Calculated properties

crystal & symmetry & method & remark & net magnetic moment μ [μB per atom] & observed \\
\hline
crednerite (CuMnO$_{2}$) & - & rVV10 & in its own antiferromagnetic order & 0.0 & - \\
hexagonal MnPtGa & P63/mmc & BEEF-vdW & in its own antiferromagnetic order & 0.0 & net moment = 1.1 μB/atom (saturated by a field of about 0.5 T along c, from 2 to 50 K, by magnetometry, on a single crystal) \\
Tl-2212 (Tl-2212) & - & B3LYP & in its own antiferromagnetic order & 0.0 & - \\
γ′-tetrairon nitride & - & MS2 & - & 2.1 & saturation moment per atom = 1.74 μB (γ' perovskite-type, powder, 80 K, saturation magnetization) \\
lacunar spinel GaV$_{4}$S$_{8}$ & F$\bar{4}$3m & DFT-r2SCAN & - & 0.4 & saturation moment per atom = 0.062 μB \\
C15 TaV2 & Fd-3m & rVV10 & - & 0.0 & - \\
copper(II) metaarsenite & P4$_{2}$/mbc & BLYP & it relaxed far from the starting structure; in its own antiferromagnetic order & 0.0 & saturation moment per atom = 0.15 μB (tetragonal trippkeite (schafarzikite type), 1.85 K, SQUID magnetization) \\
perovskite YTiO$_{3}$ & Pnma & B3LYP & - & 0.2 & saturation moment per atom = 0.16 μB (orthorhombic GdFeO3-type perovskite, single crystal, magnetometry) \\